compound, symmetry, case, functional, remark, result, measured
triclinic HgSrAs2O7, "P-1, no. 2", "S_O (site 3 of 7), x_S = 7.14%", HSE06 hybrid DFT, doubtful: two programs disagree under PBEsol, lattice constant b 7.227 Å, -
IrS2O8, C2/m, -, r2SCAN+D3(BJ), doubtful, lattice constant b 6.718 Å, -
MgPd2Zn5, C2/m, -, r2SCAN meta-GGA, -, lattice constant b 8.456 Å; lattice constant c 2.847 Å; density 7.823 g/cm³; mean distance to the nearest neighbour 2.602 Å; mean distance from Pd to its 11 nearest neighbours 2.696 Å, -
monoclinic Ag6Zn6Sn intermetallic, "C2/m, no. 12", "Ga_Zn (site 1 of 2), 1/12 substitution", r2SCAN meta-GGA, -, lattice constant b 8.761 Å; lattice constant c 5.089 Å; mean distance from the doped site to its 10 nearest neighbours 2.713 Å; change in volume per atom 0.888 %, -
monoclinic Ga3In2As3Sb2, "Cm, no. 8", "Te_As (site 1 of 3), 1/9 substitution", r2SCAN meta-GGA, -, lattice constant b 4.320 Å; mean distance from the doped site to its 4 nearest neighbours 2.807 Å, -
KAu2AsSe4, I222, -, r2SCAN meta-GGA, doubtful: two programs disagree under PBEsol, lattice constant b 8.302 Å, -
montroydite (HgO), Pnma, -, r2SCAN+rVV10, -, lattice constant b 5.482 Å; lattice constant c 3.519 Å, "a = 6.613, b = 5.521, c = 3.522 Å (diffraction, on the paper's own axes)"
PtTeSe4, P-1, -, rVV10, doubtful, lattice constant b 6.536 Å, -